First-principles data

| crystal | symmetry | case | method | remark | result | observed |
|---|---|---|---|---|---|---|
| ThZrC₂ (thorium zirconium carbide) | R3̄m | neutral missing carbon atom | r²SCAN | - | change in net magnetic moment per vacancy 0.86 Bohr magnetons | - |
| CaOsO3 | Pnma | - | r²SCAN | the magnetic order is undecided | net magnetic moment μ 0.00 μB per atom | - |
| Ge1 Si3 Ti4 | P2₁/m | isolated Ru impurity | r²SCAN | - | solution enthalpy ΔH_sol of ruthenium 0.24 eV; enthalpy of solution of Ru at saturation 1.42 eV; relaxation volume of the Ru solute -2.4 Å3 | - |
| AgZnInTe₃ (silver zinc indium telluride) | I4̄2d | - | G₀W₀@r2SCAN (with r2SCAN's spin-orbit coupling added) | - | smallest direct bandgap in single-shot GW (G₀W₀) with spin–orbit effects 1.12 eV; smallest vertical gap minus band gap by single-shot GW including spin-orbit effects 0.00 eV | - |
| Be1 Cu2 Ge1 Se4(102) surface | I4̄2m | - | HSE06, as a correction to r2SCAN+rVV10 | - | IP (HSE06, most stable facet) 5.49 eV; electron affinity (EA) from the HSE06 hybrid functional 4.61 eV | - |
| Sn₅Se₆ (tin selenide) | R3̄m | - | r2SCAN+rVV10 | - | net magnetic moment μ 0.00 μB per atom | - |
| Ta₂Si (tantalum silicide) | I4/mcm | (111) slab | r²SCAN | - | surface energy γ 2.75 J/m^2 | - |
| MgV4O8 | Imm2 | - | HSE06 (on a learned potential's structures, which DFT didn't relax again where its forces were small, with any size correction from that potential's own relaxations, and in HSE06's lattice) | here with no correction for the supercell's size | HSE06 3D percolation barrier for interstitial H migration 1.638 eV | - |
| Co₆AlGe (cobalt aluminum germanide) | Fm3̄m | - | r²SCAN | - | rigidity modulus 66 GPa; Young's modulus (Y) 175 GPa | - |
| ilmenite-type CaSnO₃ | - | - | DD-RSH-CAM | - | theoretical DD-RSH-CAM band gap 6.39 eV | band gap 4.4 eV (powder, optical absorption) |
| Th6Mn23-type Y6Fe23 | Fm-3m | (100) surface | RPBE | - | RPBE-calculated oxygen adsorption energy ΔE_O* -2.682 eV | - |
| AgIrF₆ (silver iridium fluoride) | R3̄ | - | r²SCAN | - | enthalpy of formation -1.61 eV per atom | - |
| BaGdCl₅ (barium gadolinium chloride) | C2/c | - | r2SCAN+rVV10 | - | mean atomic volume 25.6 Å³/atom | - |
| Hg4 Se1 Te3 | P4̄m2 | - | r2SCAN+rVV10 | - | enthalpy of formation -0.17 eV per atom | - |
| PbZr₇O₁₆ (lead zirconium oxide) | P1 | - | r²SCAN | - | rigidity modulus 97 GPa; Young's modulus (Y) 247 GPa | - |
| P4 Si3(001) surface | I4̄2m | - | r²SCAN | - | IP 5.47 eV | - |
| TaV₅C₃ (tantalum vanadium carbide) | C2/m | (001) slab | r²SCAN | - | surface energy γ 2.82 J/m^2 | - |
| FeTi₁₅S₃₂ (iron titanium sulfide) | Cm | - | r2SCANh | - | mean atomic volume 19.7 Å³/atom | - |
| Ag8 Ru1 S8 Sn3 Te4 | Fmm2 | - | r2SCAN+rVV10 | - | enthalpy of formation -0.18 eV per atom | - |
| Rb₃YO₃ (rubidium yttrium oxide) | C2/m | - | r²SCAN | - | enthalpy of formation -2.08 eV per atom | - |
| RbYZnS₃ (rubidium yttrium zinc sulfide) | Cmcm | - | r2SCAN+rVV10 | - | bulk modulus K 34 GPa | - |
| Zr3S | Cmcm | (021) surface | r2SCAN+rVV10 | - | surface energy γ 1.74 J/m^2 | - |
| Au-Cd-Sn compound Au₂CdSn | P2₁/m | - | r²SCAN | - | enthalpy of formation -0.14 eV per atom | - |
| Hg5Te4Se | R3m | - | r²SCAN | - | bulk modulus K 41 GPa | - |